Experimentally, GaAlO3 (alloy, R-3c) has a band gap of 6.45 eV (film, XPS energy-loss onset).
Task: estimate the HSE06 result for GaAlO3 (space group R-3).
Answer: calculated minimum vertical band gap 6.177 eV

Q: What does WC give for Ga3AlSb4 (space group Amm2) (remark: doubtful: the gap is so narrow that the bands may be crossed or inverted)?
A: The calculated minimum vertical band gap is 0.075 eV.

Task: estimate the rVV10 result for H5NBr2 (space group Imm2).
Answer: calculated minimum vertical band gap 4.118 eV

Q: What does QSGW give for β-lead dioxide ((100) in-plane biaxial strain of -1.2%) (remark: doubtful: the step to a band edge, which was taken from another method's bands, may not hold here)?
A: The calculated minimum vertical band gap is 0.811 eV.

Q: What does AM05 give for HfLu2O5 (space group C2/c)?
A: The calculated minimum vertical band gap is 4.575 eV.

Q: What does HSE06 give for SrLi2I4 (space group C2/m) (lattice fixed to that of Li2CaI4)?
A: The calculated minimum vertical band gap is 5.153 eV.

Task: estimate the HSE06 result for AuCs2Cl (space group Cmcm).
Answer: calculated minimum vertical band gap 1.039 eV

Q: What does DD-PBE0 give for BAl4As4Sb (space group I-4m2) (under +3% shear between [100] and [001])?
A: The calculated minimum vertical band gap is 0.930 eV.

In the lab, unstrained Zr0.5Ti0.5O2 (alloy, Pbcn) shows a band gap of 3.65 eV (diffuse reflectance at room temperature).
Q: What does GW (G0W0@PBE) give for ordered Zr0.5Ti0.5O2 (space group C2) ((001) in-plane biaxial strain of -1.5%)?
A: The calculated minimum vertical band gap is 4.502 eV.

Task: estimate the r²SCAN result for Cd4SSe2Te (space group P-4m2).
Answer: calculated minimum vertical band gap 0.941 eV

Task: estimate the HSE06+D3(BJ) result for BiIn2SbS2 (space group Cm).
Answer: calculated minimum vertical band gap 1.249 eV, hole effective mass (harmonic mean over directions) 0.355 m₀, G_H 10.80 GPa, polycrystalline Young's modulus (Hill) 27.51 GPa and ν (Hill average) 0.274

Task: estimate the vdW-DF-cx result for cubic perovskite strontium metasilicate.
Answer: calculated minimum vertical band gap 3.711 eV

Task: estimate the r²SCAN result for ordered Mg0.5Hg0.5S (space group Pmmn) (lattice fixed to that of MgCdS2) (remark: doubtful: the gap is so narrow that the bands may be crossed or inverted).
Answer: calculated minimum vertical band gap 0.568 eV

Q: What does DD-RSH-CAM give for TaLa2NaO6 (space group P21/c) (under +2.25% shear between [010] and [100])?
A: The calculated minimum vertical band gap is 7.281 eV.

Task: estimate the HSE06 result for AlSiCN (space group P3m1).
Answer: calculated minimum vertical band gap 5.400 eV

Task: estimate the HSE06 result for B2NP (space group R3m) (under biaxial strain of +1.5% in the (0001) plane, other dimensions fixed).
Answer: calculated minimum vertical band gap 2.244 eV, energy difference ΔE with respect to the unstrained lattice 6.806 meV atom⁻¹ and mean in-plane normal stress in the tension-positive convention 8.143 GPa

Task: estimate the OFR2 result for Al2GaIn2Sb5 (space group I-4m2).
Answer: calculated minimum vertical band gap 0.552 eV

Q: What does DD-r²SCANH+SOC give for Zn3HgMgS5 (space group R3m) (lattice fixed to that of CdHgZn3S5)?
A: The calculated minimum vertical band gap is 2.386 eV.

Q: What does LDA (VWN) give for ZrRhBi (space group F-43m) (on the lattice of ZrRhSb)?
A: The calculated minimum vertical band gap is 1.414 eV.

Task: estimate the Hartree-Fock result for ordered In0.8Al0.2As (space group I-4m2) (lattice fixed to that of In4AlP5).
Answer: calculated minimum vertical band gap 7.221 eV

Task: estimate the r²SCAN+D3(BJ) result for GeH3Cl (chlorogermane) (space group Cmc21) (P = 4 GPa).
Answer: calculated minimum vertical band gap 5.167 eV

Measurements on unstrained ZnS (β, F-43m) find a band gap of 3.54 eV (300 K).
Q: What does HSE06 give for 15R-zinc sulfide (+3.6% strain along [11-20], no Poisson relaxation)?
A: The calculated minimum vertical band gap is 3.228 eV.

Q: What does TASK give for Al2GaInP2Sb2 (space group P2) ((001) in-plane biaxial strain of +1.2%)?
A: The calculated minimum vertical band gap is 1.153 eV.

Task: estimate the HSE06 result for SnMgPb3Te5 (space group R3m).
Answer: calculated minimum vertical band gap 0.876 eV

Task: estimate the PBE0@PBE result for MgGeAs2 (space group I-42d).
Answer: calculated minimum vertical band gap 2.025 eV

Q: What does LDA give for CdLiTeI (space group R3m) (lattice fixed to that of LiMgTeI)?
A: The calculated minimum vertical band gap is 1.560 eV.

Task: estimate the PBE0 result for AlGa2ScN4 (space group P-42m).
Answer: calculated minimum vertical band gap 4.827 eV

Task: estimate the HSE06 result for Al3In3Sb2As4 (space group P3m1) (P = 4 GPa).
Answer: calculated minimum vertical band gap 1.164 eV

Task: estimate the HSE06 result for Ca6SnO8 (space group Fm-3m) (at 3 GPa).
Answer: calculated minimum vertical band gap 5.025 eV

Task: estimate the HSE06 result for Sc2O2Se (space group P-3m1) (-3% strain along [0001], no Poisson relaxation).
Answer: calculated minimum vertical band gap 3.105 eV, energy difference ΔE with respect to the unstrained lattice 10.82 meV atom⁻¹ and uniaxial stress (+ tensile, − compressive) -7.993 GPa

Q: What does RS-DDH give for cristobalite-type BAsO4 (space group I-4) (-1.2% biaxial strain in the (110) plane)?
A: The calculated minimum vertical band gap is 8.602 eV.

Task: estimate the r²SCAN+D4+SOC result for CdHg2S2Se (space group Cmc21).
Answer: calculated minimum vertical band gap 0.246 eV